crystal & space group & theory & V/N [Å3/atom] & measured \\
\hline
TaO(PO4) & Pna21 & DFT-r2SCAN & 14.5 & TaO(PO4) (P21/c): volume = 14.08 Å³/atom (diffraction) \\
IrSr$_2$LiO$_6$ & I4/m & DFT-r2SCAN & 12.1 & - \\
PtThGe & P6$_3$/mmc & DFT-r2SCAN & 21.9 & - \\
Pd$_2$Re & P-3m1 & r2SCAN+rVV10 & 14.5 & - \\
BaHfN2 & P4/nmm & DFT-r2SCAN & 17.9 & - \\
PtCo$_3$ & Pmma & DFT-r2SCAN & 12.2 & - \\
KMoO$_4$H & P2$_1$/c & DFT-r2SCAN & 15.6 & - \\
Na$_3$Ga$_3$TeO$_{14}$As$_2$ & P321 & DFT-PBEsol & 12.9 & - \\
NaW3C2N2 & P-3m1 & DFT-r2SCAN & 10.7 & - \\
CuSr$_6$Ba$_{23}$O$_{30}$ & P1 & DFT-r2SCAN & 20.4 & - \\
TiHf$_2$KN$_4$ & Pm & DFT-r2SCAN & 12.6 & - \\
Pt$_8$Ru$_8$Sc$_{15}$Si & F-43m & DFT-r2SCAN & 16.5 & - \\
Ir$_{15}$Os$_4$Mo$_5$ & C2/m & DFT-r2SCAN & 14.3 & - \\
Cu2MgSiSe4 & Pmn21 & r2SCAN+rVV10 & 21.7 & volume = 21.98 Å³/atom (293 K, diffraction) \\
CuScO3 & P63/mmc & r2SCAN+U & 10.7 & - \\
SrNd2Ga2O7 & Cc & DFT-r2SCAN & 12.5 & - \\